Simulation summary

| formula | space group | case | experimental value | theory | remark | result |
|---|---|---|---|---|---|---|
| L12 Fe3Pd | - | - | volume = 13.91 Å³/atom (diffraction) | PBE | - | volume per atom 13 Å³ per atom |
| CoNi3Si8 | P4/mmm | (001) plane strained biaxially by -1% | - | PBE | - | ε⊥ (normal to the (001) plane) 1.343 % |
| Ba2ZrTiO6 | P4/mmm | (001) plane strained biaxially by -1% | - | PBE | - | ε⊥ (normal to the (001) plane) 0.658 % |
| 1T-hafnium(IV) selenide | P-3m1 | - | - | PBE+D3(BJ) | - | C33 46.44 GPa; C44 14.37 GPa; Poisson's ratio from the Hill-averaged bulk and shear moduli 0.204 |
| zinc-blende beryllium selenide | F-43m | - | bulk modulus = 92.2 GPa | PBEsol | - | bulk modulus B 79 GPa |
| Li2SbOF5 | P31 | - | - | HSE06@PBE | - | calculated minimum direct energy gap 4.425 eV |
| MnSnO2Br2 | Pmm2 | - | - | rev-vdW-DF2 | - | magnetic moment 0.0 Bohr magnetons per atom |
| MnNbAs2 | P-3m1 | (0001) plane strained biaxially by -2% | - | PBEsol | - | length of lattice vector a 3.345 angstrom; c lattice constant 6.402 angstrom; crystal density 7.971 g/cc; mean NN distance 2.462 angstrom; minimum first-shell distance around Mn 2.413 angstrom; longest Mn bond length in the first coordination shell 2.413 angstrom |
| Ba2RuPbO6 | P4/mmm | - | - | SCAN | - | magnetic moment 0.3 Bohr magnetons per atom |
| GeBi3SbS7 | P3m1 | - | - | WC | - | electron effective mass 0.22 m_0 |
| LaIr3 | R-3m | - | - | SCAN | - | volume per atom 18 Å³ per atom |
| In2VPO8 | Amm2 | +3.6% equibiaxial strain in (001), other strain components zero | - | PBEsol | doubtful | direction-averaged hole mass mh (harmonic mean) 2.530 m_0 |
| ordered Mg0.5Zn0.5O | P4/mmm | (001) plane strained biaxially by +3% | - | PBEsol | - | length of lattice vector a 3.094 angstrom; c lattice constant 4.138 angstrom; crystal density 5.101 g/cc; mean NN distance 2.069 angstrom; minimum first-shell distance around Mg 2.069 angstrom; longest Mg bond length in the first coordination shell 2.188 angstrom |
| ordered RuGe0.25Si0.75 | R3 | - | - | r2SCAN | - | bulk modulus B 212 GPa |
| MnFe2Co | P-6m2 | - | - | PBE | doubtful | length of lattice vector a 2.478 angstrom; c lattice constant 7.966 angstrom; crystal density 8.843 g/cc; mean NN distance 2.439 angstrom |
| WS3 (tungsten(VI) sulfide) | Pm-3m | (111) plane strained biaxially by -2.4% | - | r2SCAN | doubtful | lowest ω_opt(Γ) (< 0 if imaginary) -50.07 1/cm |
| In2GaAlSb4 | Pmm2 | - | - | PET-MAD-S 1.6 (machine-learned potential) | - | modulus of rigidity (Hill average) 23.27 GPa; Young's modulus (Voigt–Reuss–Hill average) 59.56 GPa; Poisson's ratio from the Hill-averaged bulk and shear moduli 0.280; theoretical Vickers hardness (Hv, empirical model) 3.514 GPa; speed of sound (longitudinal, polycrystalline) 3.799 km/s; polycrystalline shear wave velocity 2.101 km/s |
| ScNbB4 | P6/mmm | - | - | PET-OMAD-S (machine-learned potential) | - | modulus of rigidity (Hill average) 203.3 GPa; Young's modulus (Voigt–Reuss–Hill average) 463.7 GPa; C11 531.2 GPa; C12 58.85 GPa; C13 110.0 GPa; C33 337.8 GPa |
| ZrSiC2 | P63mc | -1.5% uniaxial deformation along [0001] | - | optB88-vdW | - | electron effective mass 0.50 m_0 |
| NbNH | Pmn21 | in the unit cell of NbNF | - | LDA | - | mean density of states in a window of roughly ±0.2 eV centred on EF 0.287 states/eV per atom |
| HfZr2SnO8 | Pmm2 | - | - | MACE-MPA-0 (machine-learned potential) | - | volume per atom 12 Å³ per atom |
| ordered PbTe0.5S0.5 | P4/mmm | - | - | PET-OMAD-S (machine-learned potential) | - | volume per atom 30 Å³ per atom |
| BaSrHf2O6 | P4/mmm | (001) plane strained biaxially by -1.5% | - | PBEsol | - | ε⊥ (normal to the (001) plane) 0.712 % |
| β-tantalum heminitride | - | - | - | PBEsol | - | volume per atom 13 Å³ per atom |